Within r2SCAN meta-GGA, the Ti-W compound TiW (Cmmm) (under biaxial strain of +1% in the (010) plane) is found to have a N(E) within ~0.2 eV of EF of 1.339 states/eV per atom, an average vF of 4.110 10⁵ m/s, an E(ε) − E(0) of 2.841 meV atom⁻¹ and an avg. in-plane stress (+ = tension) of 2.716 GPa.
Within MACE-MPA-0 (machine-learned potential), the gadolinium gallium aluminum oxide GdGa2AlO6 (Cm) is found to have a formation enthalpy of -2.61 eV atom⁻¹.
Within GGA-PBE, the hafnium cobalt germanide Hf4Co7Ge6 (Im-3m) (under biaxial strain of -0.75% in the (110) plane) (remark: doubtful) is found to have a perpendicular strain ε⊥ along the (110) normal of 0.433 %.
Within PBE+U, the europium cobalt boride Eu2CoB10 (Pbam) is found to have a cell volume per atom of 10.4 Å³/atom.
cubic perovskite SrFeO3 was studied in GGA-PBEsol, where its N(E) within ~0.2 eV of EF equals 0.225 states/eV per atom and its spin polarisation in the vicinity of the Fermi level equals -29.44 %.
the lanthanum molybdenum iron germanide La2MoFeGe2 (P-4m2) was studied in SevenNet-0 (machine-learned potential) (remark: doubtful: it relaxed to a cell whose proportions differ from the given one's by over 8%), where its formation enthalpy equals -0.53 eV atom⁻¹.
β-InGaO3 (under biaxial strain of +1.5% in the (001) plane) was studied in PET-OMat-S+D3(BJ) (machine-learned potential), where its cell volume per atom equals 12.9 Å³/atom. When unstrained InGaO3 (P63/mmc) is measured, the volume is 11.42 Å³/atom (diffraction).
the Mg-Al compound MgAl2 (P-3m1) was studied in DFT-LDA (remark: without LO-TO splitting), where its highest Γ-point phonon frequency equals 284 1/cm.
the barium zirconium oxide BaZrO2 (R3m) was studied in rev-vdW-DF2, where its N(E) within ~0.2 eV of EF equals 0.301 states/eV per atom and its average vF equals 1.940 10⁵ m/s.
Within GGA-PBEsol, HfSiO4 (C2/m) is found to have a mass per unit volume of 6.295 g/cm3, an average nearest-neighbor distance of 1.750 Å, a unit-cell parameter a of 12.05 Å, a cell length b of 3.727 Å, a length of lattice vector c of 6.892 Å and a lattice parameter β (conventional cell) of 112.7 °. When HfSiO4 (tetragonal, I41/amd) is measured, the density is 7 g/cm³ (298 K).
Within GGA-PBE, LaNiHgSi (Cmmm) (+2% biaxial strain in the (001) plane) is found to have a theoretical band gap of 0.00 eV.
the barium bismuth tantalum oxide Ba2BiTaO6 (Pmm2) was studied in mBJ, where its theoretical lowest direct band-gap energy E_dir equals 3.246 eV. In experiments on Ba2BiTaO6 (R-3), the band gap is 3.2 eV (film, 40 nm, optical absorption).
Within r²SCAN+rVV10, half-Heusler TiCoAs (F-43m) is found to have a lowest zone-centre optic mode frequency (negative when imaginary) of 258.4 1/cm.
NaAlAsI (Fmmm) (+0.5% biaxial strain in the (010) plane) was studied in revPBE+D3, where its theoretical band gap equals 1.24 eV.
Within GGA-PBE, a 2D sheet of W2S3Se is found to have a unit-cell parameter a of 3.218 Å, a cell length b of 5.569 Å, an average nearest-neighbor distance of 2.438 Å, a distance between the outermost atomic planes of 3.302 Å, a d_min(Se–first shell) of 2.544 Å and a distance from Se to its farthest first-shell neighbor of 2.547 Å.
zinc-blende GaSb (F-43m) was studied in GGA-PBEsol, where its bulk modulus K equals 51 GPa. Experiment gives it a bulk modulus of 56.3 GPa (zincblende).
Within SevenNet-l3i5 (machine-learned potential), CsB3C5 (Amm2) (remark: without LO-TO splitting) is found to have a highest Γ-point phonon frequency of 1349 1/cm.
Within PET-OMat-S (machine-learned potential), AlIn3N2As2 (Pm) (-2.25% strain applied along the [100] axis) is found to have a cell volume per atom of 19.6 Å³/atom.
Within GGA-PBE, Na5LiF6 (C2/m) (-0.5% uniaxial strain along [100]) is found to have a cell volume per atom of 12.2 Å³/atom.
Al2BN3 (P6_3mc) was studied in BLYP, where its cell volume per atom equals 9.4 Å³/atom.
Within PBE+D2, α-Si3N4 (under biaxial strain of -3% in the (0001) plane) is found to have a theoretical lowest direct band-gap energy E_dir of 5.223 eV. Experimentally, unstrained Si3N4 (P31c) has an optical gap of 5.6 eV (powder, diffuse reflectance edge).
wurtzite CdSe was studied in GGA-PBE, where its theoretical band gap equals 0.54 eV. Measurements on it find a band gap of 1.74 eV (hexagonal).
cubic perovskite CsCaCl3 (under biaxial strain of -3% in the (110) plane) was studied in PET-MAD-S 1.6+D3(BJ) (machine-learned potential) (remark: without LO-TO splitting), where its highest Γ-point phonon frequency equals 342 1/cm.
the hafnium telluride HfTe2 (P-3m1) was studied in DFT-LDA, where its cell volume per atom equals 27.6 Å³/atom.
Within rev-vdW-DF2, the niobium molybdenum selenide Nb3MoSe8 (Pmm2) (under biaxial strain of +3% in the (010) plane) (remark: doubtful: the k-mesh, or the interpolation on it, may be too coarse) is found to have a N(E) within ~0.4 eV of EF of 0.631 states/eV per atom.
Within MACE-MPA-0 (machine-learned potential), the Mn-Au-Pd-Ni compound Mn2AuPdNi4 (Pmmm) is found to have a bulk modulus K of 162 GPa.
Within GGA-PBEsol, the yttrium scandium indium nitride YSc2InN4 (I-4m2) (+1.6% strain along the [110] axis, no transverse cell relaxation) is found to have a directional harmonic mean hole mass ⟨1/mh*⟩⁻¹ of 0.372 m_0, an E(ε) − E(0) of 3.247 meV atom⁻¹ and a uniaxial stress (+ tensile, − compressive) of 5.448 GPa.
Within GGA-PBE, the tungsten molybdenum nitride WMoN2 (Pmm2) (under biaxial strain of -1% in the (010) plane) is found to have a unit-cell parameter a of 2.843 Å, a cell length b of 2.899 Å, a length of lattice vector c of 4.930 Å, a mass per unit volume of 12.58 g/cm3, an average nearest-neighbor distance of 2.174 Å and a d_min(Mo–first shell) of 2.187 Å.
PtMn3 (Pm-3m) was studied in DFT-LDA, where its magnetic moment equals 0.34 Bohr magnetons per atom.
Within PET-OMat-S+D3(BJ) (machine-learned potential), the indium gallium sulfide InGaS2 (P-6m2) (under biaxial strain of +1.5% in the (0001) plane) is found to have an E(ε) − E(0) of 3.371 meV atom⁻¹ and an avg. in-plane stress (+ = tension) of 1.533 GPa.
Within RPBE, alpha-NiS (initial space group P63mc) (remark: doubtful: it includes the strain energy of another functional's geometry) is found to have a formation enthalpy of -0.18 eV atom⁻¹. In experiments on it, the formation enthalpy is -92.8 kJ/mol (NiAs type, 298 K).
ZrGe2SiO8 (P2/m) was studied in rigid-ion Morse (force field), where its relative energy E_rel (reference: Pmmm ordering) equals -17.46 meV atom⁻¹.